GLLB-SC gives BeZnS2 (space group R3m) (+1.5% uniaxial strain along [0001], other dimensions held) a calculated smallest valence-to-conduction band gap at the same k-point of 4.972 eV.
DFT-PBE predicts that TaN (space group P63/mmc) has an average volume per atom of 11 Å3/atom. When it is measured, the volume is 9.89 Å³/atom (diffraction).
DFT-PBEsol predicts that CaF2 (space group Fm-3m) has a lowest q = 0 optical phonon frequency ν_opt (minus sign if imaginary) of 252.9 cm⁻¹, an isotropic average of the lattice thermal conductivity tensor at 300 K of 9.435 W/mK and a directionally averaged lattice thermal conductivity at 300 K without isotope scattering of 9.481 W/mK. Measurements on CaF2 (Fm-3m) find a thermal conductivity of 10 W/(m K) (300 K).
DFT-r2SCAN predicts that AlInScN3 (space group P3m1) has a VRH shear modulus G of 132.0 GPa, an E_VRH of 329.7 GPa, an elastic stiffness coefficient c11 of 419.4 GPa, an elastic stiffness coefficient c12 of 139.7 GPa and an elastic stiffness coefficient c13 of 97.16 GPa.
DFT-PBEsol predicts that aluminum orthoniobate (AlNbO4) (space group C2/c) has a Debye temperature from elastic constants of 673.7 K and an orientationally averaged effective hole mass (harmonic average) of 1.082 m_0.
DFT-r2SCAN predicts that B2 ZnY (uniaxial [001] strain of +1.5%) (remark: without LO-TO splitting) has a highest optical phonon frequency at Γ of 147 cm⁻¹.
DFT-PBEsol predicts that wurtzite boron monophosphide (space group P63mc) ((11-20) biaxial strain, ε = +2.4%) has a strain perpendicular to the (11-20) plane of -0.452 %.
LAK gives ThCr2Si2-type Co2SrSi2 an electronic DOS in a window of about ±0.2 eV centered on the Fermi energy of 0.302 states/eV per atom.
PET-OMAD-S (machine-learned potential) gives B2 CdSc a bulk elastic modulus of 70 GPa.
PET-MAD-S 1.6 (machine-learned potential) predicts that rutile tin(IV) oxide ((001) biaxial strain, ε = -1.6%) has an elastic strain energy of 6.338 meV/atom and an average in-plane normal stress (+ tensile, − compressive) of -5.384 GPa.
PET-MAD-S 1.6 (machine-learned potential) gives V2W (space group Fd-3m) a longitudinal acoustic velocity (polycrystalline average) of 5.235 km s⁻¹, a transverse wave speed cT in a polycrystalline solid of 2.640 km s⁻¹ and a Debye temperature from elastic constants of 365.8 K.
DFT-PBEsol gives Pd2CaSi2 (space group I4/mmm) an average volume per atom of 17 Å3/atom.